Calculated properties

In the lab, unstrained Mn (I-43m) shows a volume of 12.20 Å³/atom (diffraction).
Q: What does MEAM (force field) give for Mn in R-3m (+2% biaxial strain in the (0001) plane)?
A: The V/N is 12.8 Å^3/atom.

Q: What does optB88-vdW give for Pb3SnTe4 in R-3m?
A: The V/N is 34.6 Å^3/atom.

Q: What does DFT (PBEsol) give for BaLuB₂O₆ in R-3, #148?
A: The V/N is 13.7 Å^3/atom.

Task: estimate the SCAN result for W2ZnSi3 in P4mm.
Answer: V/N 13.7 Å^3/atom

Task: estimate the GFN1-xTB (tight binding) result for GeSi₇ in P-4m2, #115.
Answer: V/N 22.2 Å^3/atom

As measured, Nb2O5 (C2/c) has a volume of 11.91 Å³/atom (diffraction).
Task: estimate the r2SCAN+D3(BJ) result for the niobium oxide Nb₂O₅ in Pmmn, #59.
Answer: V/N 13.9 Å^3/atom

When Cs2PdF6 (Fm-3m) at ambient pressure is measured, the volume is 20.25 Å³/atom (diffraction).
Q: What does DFT (LDA) give for the cesium palladium fluoride Cs₂PdF₆ in P-3m1, #164 (at 20 GPa)?
A: The V/N is 12.7 Å^3/atom.

Q: What does DFT (r2SCAN) give for the cadmium magnesium sulfide Cd₄MgS₅ in R3m, #160?
A: The V/N is 24.8 Å^3/atom.

Q: What does DFT (PBEsol) give for the scandium aluminum nitride ScAl₃N₄ in Amm2, #38 (-1.6% axial strain in the [010] direction)?
A: The V/N is 11.3 Å^3/atom.

Task: estimate the PET-OMAD-S (machine-learned potential) result for the lithium bismuth antimonide Li₉Bi₂Sb in Immm, #71.
Answer: V/N 17.9 Å^3/atom

As measured, unstrained AgGaS2 (I-42d) has a volume of 21.30 Å³/atom (diffraction).
Q: What does hybrid DFT (HSE06) give for chalcopyrite AgGaS2 in I-42d (-3% biaxial strain in the (110) plane)?
A: The V/N is 21.1 Å^3/atom.

In the lab, Mg3BN3 (P63/mmc) shows a volume of 12.46 Å³/atom (diffraction).
Q: What does DFT (LDA) give for Mg₃BN₃ in P4/mmm, #123?
A: The V/N is 10.5 Å^3/atom.

Q: What does PET-MAD-S 1.6 (machine-learned potential) give for intermetallic Au₂Zn₃ in P-3m1, #164?
A: The V/N is 17.3 Å^3/atom.

Q: What does PET-OMAD-S (machine-learned potential) give for MgBeGe₂P₄ in I-4, #82 (ε_biax = +1% in the (110) plane)?
A: The V/N is 19.8 Å^3/atom.

Q: What does DFT (r2SCAN) give for CSi₇ in Cm, #8?
A: The V/N is 17.3 Å^3/atom.

Q: What does PET-MAD-S 1.6 (machine-learned potential) give for Li₃AsSe₃S in Cm, #8?
A: The V/N is 23.0 Å^3/atom.

Task: estimate the DFT (PBEsol) result for Hf2PdIn in P4/mmm.
Answer: V/N 19.1 Å^3/atom

Task: estimate the SCAN result for stannite Cu₂CdSiTe₄.
Answer: V/N 27.5 Å^3/atom

Task: estimate the LAK result for the tantalum gallium carbide Ta₂GaC in R-3m, #166.
Answer: V/N 14.8 Å^3/atom

Task: estimate the DFT (r2SCAN) result for Mg3CaO4 in Cmmm.
Answer: V/N 10.4 Å^3/atom

Task: estimate the HSE06+D3(BJ) result for HfPtSe3Te in P3m1 (+1.5% biaxial strain in the (0001) plane).
Answer: V/N 23.3 Å^3/atom

Q: What does DFT (PBEsol) give for intermetallic TiNbRu₃Ga in Amm2, #38 (-1.5% axial strain in the [001] direction)?
A: The V/N is 14.2 Å^3/atom.

Task: estimate the DFT (PBEsol) result for intermetallic Au₃Ag in Pmm2, #25 (at 1.5 GPa).
Answer: V/N 16.8 Å^3/atom

Q: What does DFT (r2SCAN) give for intermetallic NbZn₂Ga in P4/mmm, #123 (-1.5% axial strain in the [100] direction)?
A: The V/N is 14.9 Å^3/atom.